{"formula": "corundum-type rhodium(III) oxide", "xc": "AM05", "volume per atom [Å³/atom]": 10.4}
{"formula": "marcasite-type ruthenium diphosphide", "xc": "RPBE", "volume per atom [Å³/atom]": 14.9, "observed": "volume 14.42 Å³/atom (diffraction)"}
{"formula": "tetragonal bismuth oxyiodide", "sg": "P4/nmm, No. 129", "xc": "BEEF-vdW", "volume per atom [Å³/atom]": 27.4, "observed": "volume 24.16 Å³/atom (diffraction)"}
{"formula": "monoclinic perovskite bismuth manganite", "sg": "C2/c, No. 15", "xc": "PBE+D3", "volume per atom [Å³/atom]": 12.2}
{"formula": "cubic perovskite thallium manganese chloride", "sg": "Pm-3m, No. 221", "xc": "RPBE", "volume per atom [Å³/atom]": 27.6}
{"formula": "Rb2ZrF6", "sg": "P-3m1", "xc": "PBE0", "volume per atom [Å³/atom]": 18.1, "observed": "volume 17.60 Å³/atom (diffraction)"}
{"formula": "Cs₂PdSe₈ (cesium palladium selenide)", "sg": "I4₁/acd, No. 142", "xc": "B3LYP", "volume per atom [Å³/atom]": 39.2}
{"formula": "cubic perovskite potassium zinc fluoride", "xc": "r2SCAN+D4", "volume per atom [Å³/atom]": 13.2, "observed": "volume 13.29 Å³/atom (diffraction)"}